[GGA-PBEsol] Mg₂SeTe (space group P4/mmm), shear strain of +1.12% between the [100] and [001] directions (remark: without LO-TO splitting): maximum zone-center phonon frequency (no LO-TO splitting) = 247 cm-1
[GFN1-xTB (tight binding)] Al₄PAs₃ (space group Pmm2), [001] axis strained uniaxially by -1.5%: E_strain = 0.783 meV/atom, uniaxial stress (tension positive) = -0.756 GPa
[r2SCAN+rVV10] BaSrPtO₃ (space group C2/m): V/N = 16.2 A^3/atom
[r2SCAN+D3(BJ)-ATM+SOC] Cs₃Ag₃Sb₂ (space group R3̄m): V/N = 36.7 A^3/atom
[r2SCAN meta-GGA] AgSb₂Sn (space group P4mm): theoretical density = 7.937 g/cc, ⟨dNN⟩ = 3.132 angstrom, lattice parameter a = 3.453 angstrom, cell length c = 8.248 angstrom, average distance from the Sb site to its 12 nearest neighbors = 3.328 angstrom
[GGA-PBEsol] Ga₂InNAs₂ (space group Cm): DOS within ~0.4 eV of EF = 0.092 states/eV per atom, maximum zone-centre vibrational frequency of the computational cell = 554.8 cm-1
[GGA-PBEsol] KAgC₂ (space group P4/mmm): V/N = 23.5 A^3/atom
[PET-MAD-S 1.6 (machine-learned potential)] AuCuF₆ (space group R3̄): minimum optical phonon frequency ω_min at the Γ point (imaginary modes negative) = 90.75 cm-1
[HSE06 hybrid DFT] ScZrZnCd (space group I4/mmm): calculated E_gap = 0.00 eV
[evGW@r2SCAN] Li3AgCl4 (space group R3m), +1% biaxial strain in the (0001) plane: calculated E_gap = 5.99 eV
[DD-r2SCANH] InS (space group R3m), on the lattice of InSe: calculated minimum direct band gap = 1.722 eV; vs measured: unstrained InS (Pnnm): smallest direct gap = 2.44 eV (single crystal, 300 K, optical measurements)
[Stillinger-Weber (force field)] Zn₆S₅Te (space group Cm): Hill-averaged shear modulus GH = 31.67 GPa, Young's modulus E in the Hill approximation = 84.89 GPa, Hill-averaged Poisson ratio = 0.340, polycrystalline longitudinal sound velocity = 5.455 km s⁻¹, shear sound speed (polycrystalline) = 2.685 km s⁻¹, Debye temperature ΘD from the average sound velocity = 323.2 K